Calculated properties

Formula & Symmetry & System & measured & Method & Remark & Highest zone-center phonon frequency [cm-1] \\
\hline
hafnium zirconium niobium nitride (Hf$_{2}$Zr$_{3}$NbN$_{6}$) & P3m1, no. 156 & - & - & PET-OMat-S (machine-learned potential) & without LO-TO splitting & 633 \\
sodium indium telluride (NaInTe$_{2}$) & I4/mcm, no. 140 & - & - & r2SCAN meta-GGA & without LO-TO splitting & 192 \\
indium gallium zinc oxide (InGaZnO$_{4}$) & R3m, no. 160 & (0001) biaxial strain, ε$_{∥}$ = +2.4%, ε$_{⊥}$ = 0 & - & PET-OMat-S (machine-learned potential) & without LO-TO splitting & 568 \\
matlockite (PbFCl) & P4/nmm & -3% biaxial strain in the (001) plane & - & DFT (PBE) & without LO-TO splitting & 287 \\
α-Br$_{3}$CsPb & - & - & - & PET-OMAD-S (machine-learned potential) & without LO-TO splitting & 97 \\
Sc2Se2Te & - & sheet & - & PBE+SOC & without LO-TO splitting & 264 \\
rock-salt ZrN & Fm-3m & - & - & PET-OMAD-S (machine-learned potential) & without LO-TO splitting & 502 \\
ClH$_{2}$LiO & Cmcm, no. 63 & (100)-plane biaxial strain: +1.5% & - & PET-OMat-S (machine-learned potential) & without LO-TO splitting & 3408 \\
zinc-blende Si$_{0.5}$Ge$_{0.5}$ & - & - & Si0.5Ge0.5 (diamond-type random alloy, Fd-3m): highest zone-centre phonon = 490 cm⁻¹ (film, 300 K, Raman scattering) & DFT (PBEsol) & without LO-TO splitting & 405 \\
niobium tantalum oxide (NbTa$_{2}$O$_{6}$) & P$\bar{3}$m1, no. 164 & - & - & DFT (PBE) & without LO-TO splitting & 595 \\
chromium niobium carbide (CrNbC) & P2/m, no. 10 & - & - & PET-OMat-S (machine-learned potential) & without LO-TO splitting & 719 \\
RbLaS2 & R-3m & - & - & PET-OMat-S (machine-learned potential) & without LO-TO splitting & 234 \\
Pt$_{2}$CuAl$_{6}$ intermetallic & I4/mmm, no. 139 & (001)-plane biaxial strain: +1.5% & - & DFT (PBE) & without LO-TO splitting & 297 \\
lutetium scandium oxide (LuScO$_{3}$) & I4/mcm, no. 140 & - & - & MACE-MPA-0 (machine-learned potential) & without LO-TO splitting & 830 \\
Mg4HfSnSi2N8 & P1 & - & - & PET-OMAD-S (machine-learned potential) & without LO-TO splitting & 856 \\
2H-Se$_{2}$W & - & -1.2% uniaxial deformation along [0001] & unstrained Se2W (P63/mmc): highest zone-centre phonon = 310 cm⁻¹ (resonant Raman scattering) & MACE-MPA-0+D3(BJ) (machine-learned potential) & without LO-TO splitting & 297 \\
Pt$_{3}$Zn$_{3}$In$_{2}$ intermetallic & Pmm2, no. 25 & - & - & PET-OMAD-S (machine-learned potential) & without LO-TO splitting & 218 \\
ordered CsPbCl$_{1.5}$Br$_{1.5}$ & P$\bar{4}$m2, no. 115 & - & - & MACE-MPA-0 (machine-learned potential) & without LO-TO splitting & 227 \\
indium aluminum selenide (InAlSe$_{3}$) & P6$_{3}$/mmc, no. 194 & - & - & SevenNet-0 (machine-learned potential) & without LO-TO splitting & 324 \\
inverse perovskite AlCSc$_{3}$ & - & - & - & PET-MAD-S 1.6 (machine-learned potential) & without LO-TO splitting & 494 \\
sulvanite-type Cu$_{3}$Se$_{4}$Ta & P$\bar{4}$3m, no. 215 & +0.8% uniaxial deformation along [111] & - & DFT (PBEsol) & without LO-TO splitting & 279 \\
ReSSe & - & sheet & - & DFT (PBEsol) & without LO-TO splitting & 379 \\
C$_{2}$SiW & P6$_{3}$mc, no. 186 & (0001) biaxial strain, ε$_{∥}$ = +3%, ε$_{⊥}$ = 0 & - & DFT (PBE) & without LO-TO splitting & 681 \\
Ti3AlN & Pm-3m & - & - & MACE-MPA-0+D3(BJ) (machine-learned potential) & without LO-TO splitting & 531 \\